DFT results

Cu$_{3}$PSe$_{4}$ in I-42m was studied in GGA-PBEsol (remark: without LO-TO splitting), where its maximum zone-center phonon frequency (no LO-TO splitting) equals 350 cm⁻¹.

ordered In$_{0.75}$Ga$_{0.25}$ in Pm-3m (with the lattice vectors of Mg$_{3}$Ga) was studied in DFT-LDA (remark: without LO-TO splitting), where its maximum zone-center phonon frequency (no LO-TO splitting) equals 176 cm⁻¹.

B2 ZrCo in Pm-3m was studied in HSEsol (remark: not the ground state; without LO-TO splitting), where its maximum zone-center phonon frequency (no LO-TO splitting) equals 200 cm⁻¹.

Within PET-OMat-S (machine-learned potential), YGe2TaO8 in I-4m2 (remark: without LO-TO splitting) is found to have a maximum zone-center phonon frequency (no LO-TO splitting) of 854 cm⁻¹.

La$_{2}$Co$_{4}$Ge$_{3}$As in Amm2 (with the lattice vectors of La$_{2}$Co$_{4}$Sb$_{3}$As) was studied in GGA-PBEsol (remark: without LO-TO splitting), where its maximum zone-center phonon frequency (no LO-TO splitting) equals 235 cm⁻¹.

33R-SiC in R3m (-1.5% biaxial strain in the (0001) plane) was studied in GGA-PBEsol (remark: without LO-TO splitting), where its maximum zone-center phonon frequency (no LO-TO splitting) equals 960 cm⁻¹. Measurements on unstrained SiC (3-layer polytype, F-43m) find a highest zone-centre phonon of 795 cm⁻¹ (Raman).

ScRhPtAu in Pmmm was studied in HISS (remark: without LO-TO splitting), where its maximum zone-center phonon frequency (no LO-TO splitting) equals 230 cm⁻¹.

ZrHfS$_{3}$Te in P3m1 was studied in rVV10 (remark: without LO-TO splitting), where its maximum zone-center phonon frequency (no LO-TO splitting) equals 311 cm⁻¹.